Simulation summary

formula & symmetry & theory & V/N [Å³ per atom] & measured \\
\hline
ZnBePN3 & Cc & r2SCAN & 9.0 & - \\
CoCuCs3O5 & P1 & r2SCAN & 22.4 & - \\
orthorhombic silver tantalate & - & HSE06 & 12.2 & AgTaO3 (R3c): volume = 12.10 Å³/atom (diffraction) \\
Rb3AuS2 & R-3c & r²SCAN+rVV10 & 34.7 & - \\
K3SbS4 (potassium thioantimonate) & I-43m & PBE & 30.4 & K3SbS4 (Cmc21): volume = 29.12 Å³/atom (diffraction) \\
CsAgPoTe & P4/nmm & r²SCAN+rVV10 & 36.6 & - \\
GaInTe2 & Cm & r2SCAN & 34.6 & - \\
RhAu2LiO4 & P2/m & r2SCAN & 11.9 & - \\
RbBe2(BO3)F2 (RBBF) & R32 & r2SCAN & 12.5 & volume = 12.53 Å³/atom (293 K, diffraction) \\
Sr4Fe3ReO12 & Im-3m & r²SCAN+U & 12.3 & - \\
VWO4 & I41md & r2SCAN & 10.9 & - \\
CoMnAs & F-43m & r2SCAN & 14.2 & - \\